formula	symmetry	system	observed	method	remark	result
NiMg3O4	Pm-3m	-	-	CHGNet 0.3.0 (machine-learned potential)	not the ground state	Hill-averaged shear modulus GH 69.18 GPa; Hill-averaged Young's modulus 177.5 GPa; C11 213.6 GPa; C12 97.79 GPa; C44 77.91 GPa; VRH Poisson's ratio 0.283
Co3Cu	Pmmm	-	-	MACE-MPA-0 (machine-learned potential)	-	Hill-averaged shear modulus GH 89.01 GPa; Hill-averaged Young's modulus 229.5 GPa; VRH Poisson's ratio 0.289; longitudinal wave velocity of the polycrystalline aggregate 5.808 km s⁻¹; vt (polycrystal) 3.163 km s⁻¹; θD from the mean sound velocity 469.3 K
wurtzite AlN	P63mc	-	volume 10.43 Å³/atom (diffraction)	PBEsol+D3	-	V/N 10.4 A^3/atom
Au3CsSe2	P-3m1	ε_biax = -2.25% in the (10-10) plane	-	RPBE	-	lowest optical phonon frequency at Γ (imaginary shown as negative) 23.39 cm⁻¹
NbHf2TiSi8	Pmm2	-	-	r2SCAN	-	calculated density 6.514 g/cm³; mean nearest-neighbour (NN) spacing 2.529 Å; a-axis lattice constant 3.590 Å; unit-cell edge length b 3.615 Å; lattice parameter c 14.19 Å; average distance from the Hf site to its 10 nearest neighbors 2.764 Å
HfTi2SiO8	Pm	+3% uniaxial strain along [010]	-	LDA	doubtful: the differences between the cells may be largely numerical noise or rounding	directionally averaged hole effective mass (harmonic mean) 1.660 m0
AlNiLa2O6	P4/mmm	-	-	PET-OMat-S (machine-learned potential)	-	lowest optical phonon frequency at Γ (imaginary shown as negative) -125.8 cm⁻¹
SnGeSe4	P-3m1	+2.4% uniaxial strain along [0001], other dimensions held	-	r2SCAN+rVV10	-	computed electronic band gap 0.24 eV